First-principles data

Task: estimate the MACE-MPA-0 (machine-learned potential) result for tetragonal N3VZr2 (I4/mmm, #139).
Answer: formation energy -1.45 eV per atom

Q: What does rSCAN give for SnGeS2 (Cm) (remark: doubtful: it relaxed to a cell whose proportions differ from the given one's by over 8%)?
A: The electron effective mass is 0.25 electron masses.

Q: What does MACE-MPA-0 (machine-learned potential) give for monoclinic Al2GaInSe6 (Pm, #6)?
A: The shear modulus (Hill average) is 15.31 GPa, the Young's modulus (Hill average) is 37.82 GPa, the Poisson's ratio (Hill average) is 0.235, the longitudinal speed of sound in a polycrystal is 3.216 km/s, the transverse speed of sound in a polycrystal is 1.893 km/s and the elastic Debye temperature is 206.5 K.

Task: estimate the GGA-PBEsol result for LaYGa2O6 (P4/mmm).
Answer: density 6.864 g/cm³, mean distance to the nearest neighbour 2.063 Å, lattice constant a 3.828 Å, lattice constant c 7.649 Å and mean distance from the Ga site to its 6 nearest neighbours 1.913 Å

Q: What does HSE give for trigonal La2O6ScY (P-3m1, #164)?
A: The calculated smallest direct gap is 3.549 eV.

Q: What does PBE+D3(BJ) give for orthorhombic BaO6PbSn2 (Pmm2, #25) (under 8 GPa pressure)?
A: The volume is 13.7 Å³ per atom.

Q: What does SevenNet-l3i5 (machine-learned potential) give for ZrGeO4 (I41/a) (+1.5% uniaxial strain along [001])?
A: The volume is 10.9 Å³ per atom.
As measured, unstrained ZrGeO4 (I41/a) has a volume of 10.41 Å³/atom (diffraction).

Q: What does GGA-PBE give for a two-dimensional structure of FeSe (+0.8% equibiaxial in-plane strain) (remark: doubtful)?
A: The lowest optical phonon at the zone centre (negative if imaginary) is 146.7 cm⁻¹.

Q: What does LDA give for a two-dimensional structure of CrGe2MoTe6?
A: The electron affinity is 5.14 eV.

Task: estimate the optB88-vdW result for SrCaAsI (Pmm2) (+0.5% biaxial strain in the (001) plane).
Answer: calculated band gap 0.59 eV

Q: What does rev-vdW-DF2 give for WMo3Te8 (Imm2) (remark: doubtful)?
A: The electron effective mass is 0.47 electron masses.

Task: estimate the GGA-PBE result for Mo4Cr4CN7 (P3m1) (+2% biaxial strain in the (0001) plane) (remark: doubtful).
Answer: lattice constant a 2.840 Å, lattice constant c 21.57 Å, density 7.736 g/cm³, mean distance to the nearest neighbour 2.099 Å, shortest distance from Cr to its first shell of neighbours 2.056 Å and longest distance from Cr to its first shell of neighbours 2.080 Å

Task: estimate the WC result for orthorhombic BaSe3Ti (Amm2, #38).
Answer: formation energy -1.46 eV per atom

Q: What does PET-OMat-S (machine-learned potential) give for cubic perovskite NbO3Sr (uniaxially strained by +2% along [001])?
A: The energy relative to the unstrained cell is 4.372 meV/atom and the uniaxial stress, positive in tension is 5.027 GPa.

Task: estimate the SCAN result for cubic PbSi (Pm-3m, #221).
Answer: density of states within about 0.2 eV of the Fermi level 0.569 states/eV per atom

Q: What does LDA give for hexagonal MoSeTe (P-6m2, #187)?
A: The electron effective mass is 0.70 electron masses.

Task: estimate the optB88-vdW result for HfTiO4 (Pmmn).
Answer: electron effective mass 0.96 electron masses

Q: What does GGA-PBE give for rhombohedral BGaP2 (R3m, #160) (remark: doubtful)?
A: The static dielectric constant is 11.5.

Q: What does LDA give for tetragonal C2GaMn6Sn (P4/mmm, #123)?
A: The formation energy is -0.10 eV per atom.

Q: What does GGA-PBE give for tetragonal N5Ti4Zr (I4/m, #87)?
A: The volume is 10.2 Å³ per atom.

Q: What does LDA give for trigonal GeSi5 (P-3m1, #164) (remark: without LO-TO splitting)?
A: The highest zone-center phonon is 507 cm⁻¹.

Task: estimate the GGA-PBE result for a two-dimensional structure of SbScSeTe2 (remark: without LO-TO splitting).
Answer: highest zone-center phonon 243 cm⁻¹

Q: What does rVV10 give for tetragonal Ag2CdO4Sn (P4mm, #99)?
A: The formation energy is -0.57 eV per atom.

Q: What does GGA-PBEsol give for InAl2P3 (P3m1) (at 8 GPa)?
A: The hole mass (harmonic mean over directions) is 0.319 m_e.